SrMgAg (space group P4/nmm), on the lattice of SrMgZn; GGA-PBEsol; DOS within ~0.2 eV of E_F 0.656 states/eV per atom; direction-averaged Drude plasma frequency 4.896 eV; unscreened plasma energy in the basal plane 5.428 eV; bare c-axis plasma frequency ω_p,c 3.602 eV; ρ_0λ averaged over transport directions 13.60 10⁻¹⁶ Ω m²; ρλ figure of merit for basal-plane transport 11.46 10⁻¹⁶ Ω m²
hexagonal Hf5S6Ti (space group P-62m); r2SCAN meta-GGA; volume 16.8 Å3/atom
HfRuIrAl (space group F-43m); GGA-PBEsol; formation energy -0.92 eV per atom
trigonal Co9Ta2Ti (space group P-3m1), biaxially strained by -1.5% in the (0001) plane; r2SCAN meta-GGA; lowest optical phonon frequency at Γ (imaginary shown as negative) 111.2 cm^-1
chalcopyrite AuInTe2; SevenNet-0 (machine-learned potential); formation energy -0.28 eV per atom
CaCuF6 (space group R-3), -1.6% biaxial strain in the (0001) plane; WC; degree of spin polarisation around E_F 99.89 %; largest local magnetic moment (spin contribution) 0.470 Bohr magnetons
monoclinic BaCuP3Si2 (space group P2_1/m); r2SCAN meta-GGA; lattice parameter a 4.558 Å; unit-cell parameter b 10.20 Å; c 6.960 Å; volumetric mass density 3.800 g/cm³; average distance from each atom to its closest neighbor 2.406 Å; lattice angle β of the conventional cell 109.0 deg
MgZrIrAl (space group F-43m), on the lattice of MgZrIrIn; HSE06 hybrid DFT; calculated band gap 1.20 eV
InAlWO6 (space group P-31c); HISS; calculated band gap 4.83 eV
rhombohedral CsLi2P (space group R-3m); PET-MAD-S 1.6 (machine-learned potential); single-crystal elastic constant C44 5.66 GPa; polycrystalline Poisson's ratio ν (Hill average) 0.228
hexagonal strontia (space group P6_3/mmc); HSE06 hybrid DFT; calculated minimum direct energy gap 4.490 eV [lab value: SrO (NaCl type, Fm-3m): smallest direct gap 5.79 eV (single crystal, 2 K, direct gap at X point)]
monoclinic Br6Ca2Pb (space group C2/m), biaxially strained by -1.2% in the (001) plane; r2SCAN+D3(BJ) (remark: without LO-TO splitting); top zone-centre optical mode 234 cm^-1
NaO (space group P63/mmc), at 4.5 GPa; AM05; volume 11.6 Å3/atom [lab value: NaO (P-62m) at ambient pressure: volume 12.40 Å³/atom (diffraction)]
tetragonal AgCl4Cu3 (space group I-42m), biaxially strained by +0.8% in the (001) plane; GW (G0W0@HSE06); calculated band gap 2.46 eV
Sn2GeSiO8 (space group C2/m); PET-OMAD-S (machine-learned potential); Voigt–Reuss–Hill shear modulus 114.2 GPa; Hill Young's modulus E_H 292.0 GPa; polycrystalline Poisson's ratio ν (Hill average) 0.279; longitudinal wave velocity of the polycrystalline aggregate 7.722 km s⁻¹; v_t (polycrystal) 4.279 km s⁻¹; Debye temperature Θ_D from the average sound velocity 651.3 K
HfPtSe3Te (space group P3m1), +1.5% biaxial strain in the (0001) plane, other dimensions held; optB88-vdW; elastic strain energy 5.127 meV/atom; average in-plane stress (tensile positive) 2.117 GPa
tetragonal PPt5Zn (space group P4/mmm); HSE06 hybrid DFT; volume 14.9 Å3/atom
trigonal CoO2Se2Sr2Zn (space group P3m1), uniaxially strained by -1% along [11-20]; PBEsol+DMFT (remark: not the ground state); largest lasting magnetic moment of any d shell in the paramagnetic regime 2.837 Bohr magnetons; largest instantaneous d-electron local moment 2.870 Bohr magnetons
tetragonal AsBaRb (space group P4/nmm), keeping the RbBaSb lattice; HSE06 hybrid DFT; calculated minimum direct energy gap 1.055 eV
Hf3TiC2Ge2 (space group P3m1); GGA-PBEsol; Voigt–Reuss–Hill shear modulus 102.4 GPa; Hill Young's modulus E_H 254.3 GPa; single-crystal elastic constant C11 284.9 GPa; single-crystal elastic constant C12 84.01 GPa; single-crystal elastic constant C13 113.8 GPa; single-crystal elastic constant C33 285.1 GPa
Cs2ScO6Cl (space group Fm-3m); GGA-PBEsol; formation energy -0.76 eV per atom
La6Cd3In (space group Pmm2); HSE06 hybrid DFT; volume 32.3 Å3/atom
tetragonal AsB2P (space group P-4m2), at p = 12 GPa; GGA-PBEsol; lowest optical phonon frequency at Γ (imaginary shown as negative) 241.1 cm^-1
trigonal N4TaVZr2 (space group P3m1); vdW-DF (remark: doubtful: it includes the strain energy of another functional's geometry); formation energy -1.46 eV per atom